{"compound": "Sn4C3Ge", "space_group": "Amm2, No. 38", "method": "PET-MAD-S 1.6 (machine-learned potential)", "formation enthalpy [eV atom⁻¹]": 0.78}
{"compound": "InTe", "space_group": "P63/mmc", "method": "GGA-PBEsol", "formation enthalpy [eV atom⁻¹]": -0.27, "experiment": "InTe (I4/mcm): formation enthalpy = -71.2 kJ/mol (298.15 K, direct synthesis in a calorimetric bomb)"}
{"compound": "Ru2CoPdSi8", "space_group": "R-3m, No. 166", "method": "r²SCAN", "remark": "doubtful: it includes the strain energy of another functional's geometry", "formation enthalpy [eV atom⁻¹]": -0.28}
{"compound": "In3P2Sb", "space_group": "P3m1, No. 156", "method": "GGA-PBE", "formation enthalpy [eV atom⁻¹]": -0.15}
{"compound": "InBPSb", "space_group": "Pmm2, No. 25", "method": "SCAN", "remark": "doubtful: it includes the strain energy of another functional's geometry", "formation enthalpy [eV atom⁻¹]": 0.14}
{"compound": "CdHgCl4", "space_group": "C2/m, No. 12", "method": "PET-MAD-S 1.6+D3(BJ) (machine-learned potential)", "formation enthalpy [eV atom⁻¹]": -1.12}
{"compound": "Na2HfVO4", "space_group": "P4/mmm", "method": "LAK", "remark": "doubtful: it includes the strain energy of another functional's geometry", "formation enthalpy [eV atom⁻¹]": -2.52}
{"compound": "Ca3Hf3Ge2C2", "space_group": "P-4m2, No. 115", "method": "r²SCAN", "formation enthalpy [eV atom⁻¹]": -0.35}
{"compound": "BeCaO2", "space_group": "I-42d", "method": "vdW-DF-cx", "remark": "doubtful: it includes the strain energy of another functional's geometry", "formation enthalpy [eV atom⁻¹]": -3.00}
{"compound": "Hf2GeSiO8", "space_group": "C2", "method": "GGA-PBE", "remark": "doubtful: it includes the strain energy of another functional's geometry", "formation enthalpy [eV atom⁻¹]": -2.66}
{"compound": "Sr2NiSn3O9", "space_group": "Fmm2", "method": "PBE+U", "formation enthalpy [eV atom⁻¹]": -2.24}
{"compound": "Bi3SbS6", "system": "2D sheet", "method": "MACE-MPA-0+D3(BJ) (machine-learned potential)", "formation enthalpy [eV atom⁻¹]": -0.40}
{"compound": "Sn2C", "space_group": "Imma", "method": "LDA", "formation enthalpy [eV atom⁻¹]": 0.69}
{"compound": "Mo4S4SeTe3", "space_group": "Pm", "method": "GGA-PBE", "remark": "doubtful: it includes the strain energy of another functional's geometry", "formation enthalpy [eV atom⁻¹]": -0.62}
{"compound": "HgSO4", "space_group": "F-43m", "method": "LDA", "formation enthalpy [eV atom⁻¹]": -1.04, "experiment": "HgSO4 (Pmn21): formation enthalpy = -707.4 kJ/mol (powder, standard thermochemical table)"}
{"compound": "Li6ZnCl8", "space_group": "Fm-3m, No. 225", "method": "GGA-PBEsol", "formation enthalpy [eV atom⁻¹]": -1.74}
{"compound": "SrZn2Si2", "space_group": "Imm2", "method": "PBEsol+D3", "remark": "doubtful: it includes the strain energy of another functional's geometry", "formation enthalpy [eV atom⁻¹]": -0.27}
{"compound": "W2Ta", "space_group": "I4/mmm, No. 139", "method": "GGA-PBEsol", "formation enthalpy [eV atom⁻¹]": -0.11}
{"compound": "Ca4PVS8", "space_group": "C2/m, No. 12", "method": "GGA-PBE", "formation enthalpy [eV atom⁻¹]": -1.20}
{"compound": "NiCu", "space_group": "P-6m2, No. 187", "method": "PET-OMat-S (machine-learned potential)", "formation enthalpy [eV atom⁻¹]": 0.03}
{"compound": "RuNi2AgAl4", "space_group": "R-3m", "method": "PET-OMat-S (machine-learned potential)", "formation enthalpy [eV atom⁻¹]": -0.48}
{"compound": "Bi2AlFeO6", "space_group": "R3", "method": "WC", "remark": "not the ground state; doubtful: it includes the strain energy of another functional's geometry", "formation enthalpy [eV atom⁻¹]": -1.69}
{"compound": "KPtIn", "space_group": "F-43m", "method": "GGA-PBE", "formation enthalpy [eV atom⁻¹]": -0.02}
{"compound": "Mg2TiGeO6", "space_group": "R3, No. 146", "method": "r²SCAN", "formation enthalpy [eV atom⁻¹]": -2.78}
{"compound": "Li2NaBi", "space_group": "Fm-3m, No. 225", "method": "GGA-PBE", "formation enthalpy [eV atom⁻¹]": -0.52}
{"compound": "Ge5SiN8", "space_group": "F-43m, No. 216", "method": "LDA", "remark": "doubtful: it includes the strain energy of another functional's geometry", "formation enthalpy [eV atom⁻¹]": -0.56}
{"compound": "Sr2Bi2O5", "space_group": "P2_1/c, No. 14", "method": "GGA-PBE", "formation enthalpy [eV atom⁻¹]": -1.96}
{"compound": "RuNiAl4", "space_group": "R-3m, No. 166", "method": "GGA-PBE", "formation enthalpy [eV atom⁻¹]": -0.37}
{"compound": "GeSiO4", "space_group": "P-421m", "method": "r²SCAN", "formation enthalpy [eV atom⁻¹]": -2.36}
{"compound": "MgHgSe2", "space_group": "P3m1, No. 156", "method": "LDA", "formation enthalpy [eV atom⁻¹]": -0.70}
{"compound": "PbCdSe2", "space_group": "P-6m2, No. 187", "method": "LDA", "remark": "doubtful: it includes the strain energy of another functional's geometry", "formation enthalpy [eV atom⁻¹]": -0.24}
{"compound": "CdCu2O3", "space_group": "I-4m2", "method": "GGA-PBEsol", "remark": "doubtful: it includes the strain energy of another functional's geometry", "formation enthalpy [eV atom⁻¹]": -0.58}